{"formula": "Pd2Nb", "sg": "Immm", "case": "substitutional Zr impurity at the Nb site (Zr_Nb), substitution level 1/9", "xc": "r2SCAN", "a-axis lattice constant [angstrom]": 2.854, "lattice parameter b [angstrom]": 3.911, "lattice constant c [angstrom]": 8.452, "⟨d⟩ from the doped site to its 12 NNs [angstrom]": 2.839, "ΔV_atom/V_atom [%]": 0.954}
{"formula": "Ti4IrRh", "sg": "P4/mmm", "case": "(101) surface, 11.6 Å film", "xc": "r2SCAN+SOC", "work function φ [eV]": 3.3}
{"formula": "Zn4Mg4Te3Se5", "sg": "P1", "xc": "PBEsol", "computed band gap Eg [eV]": 1.5}
{"formula": "ScSeS", "sg": "C2/m", "case": "(110) face, 14.5 Å slab", "xc": "HSE06", "surface energy σ [J/m^2]": 0.8}
{"formula": "Cr2Rh", "sg": "Fd-3m", "case": "V substituting for Cr, 1 in 16", "xc": "BLYP", "remark": "doubtful: it includes the strain energy of another functional's geometry", "energy of substitution [eV]": -0.3}
{"formula": "Hf6CuTe2", "case": "(10-10) film, about 13 Å thick (on the ordered crystal's own axes), with Zr for the outermost Hf", "xc": "PBEsol", "computed band gap Eg [eV]": 0.0}
{"formula": "BiFeBa2O6", "sg": "Fm-3m", "xc": "PBEsol", "remark": "not the ground state", "DOS near EF (about ±0.2 eV) [states/eV per atom]": 0.140, "spin polarization near EF [%]": -88.81, "Voigt–Reuss–Hill shear modulus [GPa]": 66.55, "Hill Young's modulus EH [GPa]": 171.7, "elastic constant C11 [GPa]": 255.3, "elastic constant C12 [GPa]": 76.77}
{"formula": "Mg2Ag2In", "sg": "P4/mbm", "xc": "r2SCAN", "a-axis lattice constant [angstrom]": 7.562, "lattice constant c [angstrom]": 3.457, "density [g/cc]": 6.371, "average nearest-neighbor distance [angstrom]": 2.818, "closest atom–atom distance [angstrom]": 2.787}
{"formula": "orthorhombic zinc germanium dinitride", "sg": "Pna21", "case": "substitutional Cu impurity at the Zn site (Cu_Zn), substitution level 1/8", "xc": "MACE-MPA-0 (machine-learned potential)", "energy of substitution [eV]": 1.8}
{"formula": "In2Rh8TiHf5", "sg": "P2/m", "xc": "PBEsol", "DOS near EF (about ±0.4 eV) [states/eV per atom]": 0.726, "mixing energy relative to Hf3Rh4In and Ti3Rh4In in the R-3m structure [meV per atom]": 2.682}
{"formula": "Nb6Ta", "sg": "I4/mmm", "case": "(100) face, 6.5 Å slab", "xc": "HISS", "remark": "doubtful: it includes the strain energy of another functional's geometry", "surface energy σ [J/m^2]": 2.7}
{"formula": "Be8Rb2As5P", "sg": "P2/m", "xc": "PET-MAD-S 1.6 (machine-learned potential)", "Voigt–Reuss–Hill shear modulus [GPa]": 46.89, "Hill Young's modulus EH [GPa]": 110.8, "highest Γ-point phonon frequency of the simulation cell [1/cm]": 615.5, "mixing energy relative to RbBe4P3 and RbBe4As3 in the R-3m structure [meV per atom]": 1.767, "Poisson's ratio (Hill)": 0.182, "vL (polycrystal) [km s⁻¹]": 5.601}
{"formula": "CdGeO3 perovskite", "sg": "Pnma", "case": "Ga substituting for Ge, 1 in 8", "xc": "r2SCAN", "energy of substitution [eV]": 1.0}
{"formula": "Zn2Hg2SeTe3", "sg": "Pm", "case": "neutral vacancy on the Zn sublattice (V_Zn) (site 2 of 4), 32-atom supercell", "xc": "r2SCAN", "average displacement of first-nearest-neighbor atoms away from the defect site [angstrom]": -0.073, "maximum change in position of a host atom [angstrom]": 0.280}
{"formula": "Cd2Zn4S2Te3Se", "sg": "C2", "xc": "Stillinger-Weber (force field)", "remark": "doubtful: it relaxed to a cell whose proportions differ from the given one's by over 8%", "highest Γ-point phonon frequency of the simulation cell [1/cm]": 397.9}
{"formula": "Au4Mn3", "sg": "I4/mmm", "xc": "PET-OMat-S (machine-learned potential)", "remark": "not the ground state", "Voigt–Reuss–Hill shear modulus [GPa]": 23.92, "Hill Young's modulus EH [GPa]": 66.46, "elastic constant C11 [GPa]": 97.89, "elastic constant C12 [GPa]": 96.79, "elastic constant C13 [GPa]": 92.44, "elastic constant C33 [GPa]": 168.8}
{"formula": "MoNiSrBaO6", "sg": "F-43m", "xc": "AM05", "magnetization M [μB per atom]": 0.2}
{"formula": "PdPtRhNb", "sg": "I-4m2", "xc": "mTASK", "DOS near EF (about ±0.4 eV) [states/eV per atom]": 0.575}
{"formula": "Ag2GeS3", "sg": "Cmc21", "case": "Bi substituting for Ge, 1 in 6", "xc": "WC", "computed largest spacing between adjacent energy levels near the Fermi level [eV]": 0.670, "computed energy separation between the highest filled and lowest empty states [eV]": 0.000, "observed": "Ag2GeS3 (Cmc21): optical gap 2.04 eV (extrapolated as for an indirect gap, at an unstated temperature, by diffuse reflectance, on a polycrystalline sample)"}
{"formula": "Nb2Ti2CN3", "sg": "P4/mmm", "case": "(110) face, 10.8 Å slab", "xc": "HISS", "work function φ [eV]": 2.9}
{"formula": "Y2LuScO6", "sg": "P-6m2", "case": "(11-20) surface, 7.2 Å film", "xc": "HSE06", "computed minimum direct energy gap [eV]": 4.121}
{"formula": "AlTi2C MAX phase", "sg": "P63/mmc", "case": "substitutional Ru impurity at the Al site (Ru_Al), substitution level 1/8", "xc": "LDA", "remark": "doubtful: it includes the strain energy of another functional's geometry", "energy of substitution [eV]": 1.6}
{"formula": "BiAu2Sr2", "sg": "Cmmm", "case": "(110) face, 13.5 Å slab", "xc": "PBEsol", "surface energy σ [J/m^2]": 0.9}
{"formula": "In3AlAsSb3", "sg": "P3m1", "case": "S substituting for As, 1 in 4", "xc": "MACE-MPA-0 (machine-learned potential)", "energy of substitution [eV]": -0.2}